Computed values

DFT-r2SCAN gives RuPt intermetallic (P4/mmm, #123) (+1.6% (001) biaxial strain, out-of-plane dimension fixed) a mean distance to the nearest neighbour of 2.758 Å, a shortest distance from Pt to its first shell of neighbours of 2.758 Å and a longest distance from Pt to its first shell of neighbours of 2.760 Å.
DFT-PBE predicts that molybdenum iron boride (Mo₆Fe₁₁B₅) (C2/m, #12) has a volume of 11.0 Å³/atom.
DFT-PBE predicts that Sr₂AlSbO₆ (Fm3̄m, #225) (uniaxial strain ∥ [110]: +2.25%) has a static dielectric constant of 23.0.
PET-OMat-S (machine-learned potential) predicts that Mn₂Fe₅Pt intermetallic (Amm2, #38) has a shear modulus (Hill average) of 63.22 GPa and a Young's modulus (Hill average) of 169.4 GPa.
DFT-PBEsol predicts that magnesium zinc oxide (MgZnO₂) (Cm, #8) (under biaxial strain of +3% in the (001) plane) has a volume of 12.1 Å³/atom.
DFT-PBE predicts that NbNi₉Al₂ intermetallic (P4/mmm, #123) has a magnetic moment of 0.02 μB/atom.
rev-vdW-DF2 gives Al2NP (P-6m2) (remark: doubtful: the cell is unstable against strain in DFT) an elastic constant C11 of 177.2 GPa, an elastic constant C12 of 202.7 GPa, an elastic constant C13 of 29.57 GPa, an elastic constant C33 of 44.76 GPa and an elastic constant C44 of 12.41 GPa.
PBE+D3(BJ) predicts that WMoSSe₃ (Cm, #8) has a hole mass (harmonic mean over directions) of 0.855 m_e.
PET-OMat-S (machine-learned potential) predicts that ZnGeN₂ (R3m, #160) has a volume of 11.9 Å³/atom. In the lab, ZnGeN2 (Pna21) shows a volume of 11.40 Å³/atom (diffraction).
DFT-r2SCAN predicts that wurtzite BN (under biaxial strain of +2.4% in the (0001) plane) has a lowest optical phonon at the zone centre (negative if imaginary) of 482.2 cm⁻¹.
rigid-ion Morse (force field) predicts that magnesium zinc tin oxide (MgZnSn₂O₆) (R3, #146) (+3.6% (0001) biaxial strain, out-of-plane dimension fixed) has an energy relative to the unstrained cell of 33.58 meV/atom and a mean in-plane stress, positive in tension of 12.11 GPa.
PET-OMat-S (machine-learned potential) gives NaCs₃BrICl₂ (P4/mmm, #123) a volume of 46.7 Å³/atom.
DFT-PBEsol gives ruthenium cobalt silicide (RuCo₂Si₆) (P3̄m1, #164) a density of states within about 0.2 eV of the Fermi level of 0.351 states/eV per atom.
DFT (LDA) gives Tl₂TeCl₆ (Fm3̄m, #225) (uniaxial strain ∥ [001]: -1%) a volume of 25.6 Å³/atom. As measured, unstrained Tl2TeCl6 (Fm-3m) has a volume of 28.68 Å³/atom (diffraction).
SevenNet-l3i5 (machine-learned potential) gives sodium lithium copper oxide (NaLi₂CuO₂) (I4mm, #107) (+3% (001) biaxial strain, out-of-plane dimension fixed) an energy relative to the unstrained cell of 8.101 meV/atom and a mean in-plane stress, positive in tension of 3.336 GPa.
DFT-PBEsol gives manganese chloride (MnCl₂) (C2/m, #12) (under biaxial strain of -1% in the (001) plane) a calculated band gap of 1.67 eV.
DFT-PBEsol predicts that lithium aluminum hydride (LiAlH₄) (I4₁/a, #88) has a lattice constant a of 4.508 Å, a lattice constant c of 9.935 Å, a density of 1.249 g/cm³, a mean distance to the nearest neighbour of 1.713 Å, a shortest distance from Li to its first shell of neighbours of 2.015 Å and a longest distance from Li to its first shell of neighbours of 2.114 Å. In the lab, LiAlH4 (P21/c) shows a density of 0.92 g/cm³.
LAK gives hexagonal ReB₂ (at 4 GPa) a calculated band gap of 0.00 eV.
DFT-PBEsol predicts that Zr2SiO3 (P-6m2) has a volume of 12.9 Å³/atom.
DFT (LDA) gives Be₁₂Co intermetallic (I4/mmm, #139) a density of states within about 0.4 eV of the Fermi level of 0.164 states/eV per atom.
DFT (LDA) predicts that V4CN3 (Cmmm) has a density of states within about 0.2 eV of the Fermi level of 0.716 states/eV per atom, a shear modulus (Hill average) of 194.0 GPa, a Young's modulus (Hill average) of 490.2 GPa, a Poisson's ratio (Hill average) of 0.263, a longitudinal speed of sound in a polycrystal of 9.750 km/s and a transverse speed of sound in a polycrystal of 5.526 km/s.
AM05 predicts that K₂SrNiN₆O₁₂ (Fm3̄, #202) has a largest spin moment on one atom of 1.383 μB.
DFT-PBE gives Ti₃Mn₁₂Sn intermetallic (Cm, #8) a formation energy of 0.04 eV/atom.
SevenNet-0 (machine-learned potential) gives Cd₂Zn₂Se₃Te (Cm, #8) (under biaxial strain of -3% in the (001) plane) a volume of 27.4 Å³/atom.
DFT (LDA) gives bismuth manganese sulfide (BiMnS₃) (C2/m, #12) (under biaxial strain of +1.5% in the (010) plane) a calculated smallest direct gap of 0.695 eV.
DFT-r2SCAN gives LiLaNb2O7 (I-4m2) a volume of 13.5 Å³/atom.
rev-vdW-DF2 predicts that PbSi₃C₃Sn (P3m1, #156) (uniaxial strain ∥ [112̄0]: +1.5%) (remark: doubtful: the cells may differ in a second way, such as a distortion that only some of them made, so their differences needn't come from the stated change) has a volume of 15.6 Å³/atom.
RPBE predicts that Mn3ZnC (Pm-3m) (spins ferromagnetic) (remark: doubtful: it includes the strain energy of another functional's geometry) has a formation energy of -0.08 eV/atom.
PET-MAD-S 1.6 (machine-learned potential) predicts that In₃Al₃N₂Sb₄ (P3m1, #156) has a bulk modulus of 59 GPa.
DFT-PBE gives LaB6 (Pm-3m) a density of states within about 0.2 eV of the Fermi level of 0.134 states/eV per atom.
LAK gives zinc-blende AlP (F-43m) a volume of 20.8 Å³/atom.
SevenNet-0 (machine-learned potential) gives Cd₂SeSO₈ (Pm, #6) a shear modulus (Hill average) of 20.10 GPa, a Young's modulus (Hill average) of 53.50 GPa, a Poisson's ratio (Hill average) of 0.331, a longitudinal speed of sound in a polycrystal of 4.127 km/s, a transverse speed of sound in a polycrystal of 2.074 km/s and an elastic Debye temperature of 289.1 K.